Computed values

Within mBEEF, V3Mo2Sn [Cmmm] (remark: doubtful: it includes the strain energy of another functional's geometry) is found to have an E_mix (ref. Mo5Sn and V5Sn, both Cmmm) of -112.7 meV atom⁻¹.
Within PBEsol, the (001) surface of HoAu2 [I4/mmm] (4.5 Å film) is found to have a work function Φ of 4.55 eV.
Within r2SCAN+SOC, a neutral Ta vacancy in Hf2TaMoSi2 [Pmc21] (24-atom simulation cell) is found to have a density of electronic states g(E) within roughly 0.4 eV on either side of the Fermi level of 0.389 states/eV per atom.
a (110)-oriented ScNi surface [Pm-3m] (13.3-Å-thick slab) was studied in TM, where its density of electronic states g(E) within roughly 0.2 eV on either side of the Fermi level equals 0.734 states/eV per atom.
Within PBEsol, a slab model of the (101) surface of Nb8Ru (~9 Å thick ({310} of the parent cubic lattice), outermost Nb replaced by Ta) is found to have an average distance from each atom to its closest neighbor of 2.648 Å, a thickness d from the bottommost to the topmost atom of 7.888 Å and a d_NN between a substituted site and the rest of the film of 2.538 Å.
Within HSE06, Nb replacing Mo in Ti2Mo2Rh [I4/mmm] (site fraction 1/10) is found to have a substitutional energy of 0.21 eV.
MgHgZn2Te3Se [Cm] was studied in HSE06, where its density ρ equals 5.662 g/cm³, its average distance from each atom to its closest neighbor equals 2.603 Å, its cell parameter a equals 8.763 Å, its unit-cell parameter b equals 8.722 Å, its c-axis length equals 7.647 Å and its lattice angle β of the conventional cell equals 124.9 °.
Cu4Bi4Hf2O8SeS3 [Amm2] was studied in r²SCAN (remark: doubtful: the cell and its end members may not have kept one structure), where its E_mix (ref. Cu2Bi2HfO4Se2 and Cu2Bi2HfO4S2, both I4/mmm) equals 1.378 meV atom⁻¹.
Within SCAN+rVV10, a (11-20)-oriented Ta2RuNiSi2 surface [R3m] (4.1-Å-thick slab) is found to have an IP of 4.42 eV.
Within r2SCAN+SOC, a (110)-oriented Ti4Ta4W3 surface [C2/m] (13.4-Å-thick slab) is found to have a density of electronic states g(E) within roughly 0.2 eV on either side of the Fermi level of 1.115 states/eV per atom.
Cd6SSe4Te [C2] was studied in Stillinger-Weber (force field), where its lowest optical-branch frequency at the BZ center (negative for an imaginary mode) equals 80.84 cm⁻¹.
Within r2SCAN+D3(BJ), As2OSeS [C2/m] (remark: doubtful: the cell and its end members may not have kept one structure) is found to have an E_mix (ref. As2OS2 and As2OSe2, both C2/m) of -5.269 meV atom⁻¹.
HfCoSi [I4/mmm] was studied in mBEEF, where its density of electronic states g(E) within roughly 0.2 eV on either side of the Fermi level equals 0.561 states/eV per atom.
Within PET-MAD-S 1.6 (machine-learned potential), Hf3NiC [Cmcm] is found to have a cell volume per atom of 16.0 Å^3/atom.
The (11-20) surface of Li3CuCl4 [R3m] (7.6 Å film) was studied in r2SCAN+D3(BJ), where its IP equals 5.24 eV.
When ErTiGe (P4/nmm) is measured, the ordered moment is 8.6 μB (for Er, 2 K, neutron powder diffraction). Within r²SCAN, ErTiGe [P4/nmm] is found to have a density of electronic states g(E) within roughly 0.2 eV on either side of the Fermi level of 1.990 states/eV per atom, a spin polarisation near the Fermi level of -82.99 % and a maximum local spin moment of 2.586 Bohr magnetons.